Computed values

orthorhombic Ta₂O₅ (space group Cmmm, no. 65), -0.75% axial strain in the [010] direction by GGA-PBEsol → longest Ta–X distance (X = first-shell neighbor) 2.180 Å, mean strain normal to the load axis 0.212 %
orthorhombic GdOsB₄ (space group Pbam, no. 55) by PBE+U → magnetic moment 1.17 μ_B/atom
orthorhombic HfSi₃O₈ (space group Cmmm, no. 65) by PET-OMat-S (machine-learned potential) → frequency of the lowest Γ-point optical mode (negative values denote imaginary frequencies) 43.92 cm⁻¹
InSe (space group R3m) by B3LYP → computed direct band gap 1.255 eV [experiment: smallest direct gap = 1.35 eV (rhombohedral)]
hexagonal ZrN (space group P6₃/mmc, no. 194), biaxially strained by -1% in the (112̄0) plane by WC → electronic density of states near the Fermi level (within about 0.2 eV) 0.264 states/eV per atom
orthorhombic VSnO₄ (space group Pnc2, no. 30) by PET-OMat-S (machine-learned potential) → average volume per atom 11.3 Å³/atom
hexagonal Cd₂Bi (space group P6₃/mmc, no. 194), under an applied pressure of 1.5 GPa by GGA-PBE → average volume per atom 26.2 Å³/atom
orthorhombic TlFeInO₃ (space group Pnma, no. 62) by r²SCAN → largest atomic spin magnetic moment 4.040 μB
HfZrSi2O8 (space group Pmmm) by HSE → computed band gap Eg 3.61 eV
wurtzite GaAs, using the AlAs cell parameters by GGA-PBEsol → Voigt–Reuss–Hill shear modulus 42.36 GPa, Young's modulus (Voigt–Reuss–Hill average) 104.8 GPa, single-crystal elastic constant C11 128.4 GPa, single-crystal elastic constant C12 41.77 GPa, single-crystal elastic constant C13 26.65 GPa [experiment: unstrained GaAs (F-43m): Young's modulus = 117 GPa; unstrained GaAs (phase not stated): shear modulus = 46.6 GPa (isotropic average)]
tetragonal Ca₂ZnN₂ (space group I4/mmm, no. 139), biaxially strained by +0.8% in the (001) plane by GGA-PBEsol → directionally averaged hole effective mass (harmonic mean) 0.765 m0, strain energy 0.984 meV atom⁻¹, average in-plane stress (tensile positive) 1.371 GPa
trigonal Zn₅HgS₆ (space group P3m1, no. 156) by DFT-LDA → frequency of the lowest Γ-point optical mode (negative values denote imaginary frequencies) 27.33 cm⁻¹
tetragonal FeCoNi (space group I4mm, no. 107), under an applied pressure of 12 GPa by GGA-PBE → relative volume change -5.492 %
monoclinic TiFeTe₄ (space group P2/m, no. 10) by SevenNet-0 (machine-learned potential) (remark: doubtful: it includes the strain energy of another functional's geometry) → E_form -0.41 eV atom⁻¹
Co2CrFe3O8 (space group R-3m), +1.5% biaxial strain in the (0001) plane, other dimensions held by GGA-PBE → nearest-neighbor distance averaged over all atoms 1.955 Å, minimum distance from Fe to its nearest neighbors 2.043 Å, longest Fe–X distance (X = first-shell neighbor) 2.071 Å
fcc In by GGA-PBE → average volume per atom 27.5 Å³/atom [experiment: In (I4/mmm): volume = 26.02 Å³/atom (diffraction)]
orthorhombic Fe₇Pd (space group Cmmm, no. 65) by EAM (force field) → average volume per atom 12.1 Å³/atom
tetragonal Fe₃Co₂Ni (space group P4/mmm, no. 123) by WC → magnetic moment 2.07 μ_B/atom
Cd3AlGaSnO8 (space group Cm), -2% biaxial strain in the (010) plane by GGA-PBE → average volume per atom 12.8 Å³/atom
cubic CsTlCl₃ (space group Fm3̄m, no. 225) by vdW-DF2 → average volume per atom 38.2 Å³/atom
orthorhombic SiC (space group Pmm2, no. 25), biaxially strained by -1.2% in the (010) plane by SevenNet-0 (machine-learned potential) → strain energy 2.315 meV atom⁻¹, average in-plane stress (tensile positive) -2.860 GPa
hexagonal Zr₆AlSiC₄ (space group P6̄m2, no. 187) by PET-OMat-S (machine-learned potential) → Voigt–Reuss–Hill shear modulus 101.9 GPa, Young's modulus (Voigt–Reuss–Hill average) 249.1 GPa, single-crystal elastic constant C11 290.7 GPa, single-crystal elastic constant C12 84.60 GPa, single-crystal elastic constant C13 81.11 GPa, single-crystal elastic constant C33 274.2 GPa
tetragonal Fe₂Co₃Pt₃ (space group P4̄m2, no. 115), +2.4% axial strain in the [001] direction by GGA-PBE → magnetic moment 1.51 μ_B/atom
cubic Al₄PAs₃ (space group P4̄3m, no. 215) by PET-OMat-S (machine-learned potential) (remark: without LO-TO splitting) → highest optical phonon frequency at Γ 386 cm⁻¹